Simulation summary

formula & space group & theory & atomic volume [Å³/atom] & expt. \\
\hline
tetragonal Sc-Cr-Rh compound ScCrRh14 & P4/mmm, tetragonal & DFT (r2SCAN) & 14.0 & - \\
cubic Cs2RbCoH6 (cesium rubidium cobalt hydride) & Fm-3m, cubic & DFT (r2SCAN) & 16.8 & - \\
monoclinic Ag3RuBr7 (silver ruthenium bromide) & Cm, monoclinic & r2SCAN+rVV10 & 26.3 & - \\
rhombohedral K4CeU3S8 (potassium cerium uranium sulfide) & R-3m, rhombohedral & r2SCAN+rVV10 & 27.1 & - \\
Pt2TiAl & Pmmm & DFT (r2SCAN) & 14.9 & - \\
ScNi2Sn & P63/mmc & DFT (r2SCAN) & 15.8 & ScNi2Sn (Fm-3m): volume = 15.10 Å³/atom (diffraction) \\
rhombohedral Y-Co-Zn compound Y2CoZn16 & R3m, rhombohedral & DFT (r2SCAN) & 15.3 & - \\
monoclinic CeHCl5 & C2/c, monoclinic & r2SCAN+rVV10 & 26.2 & - \\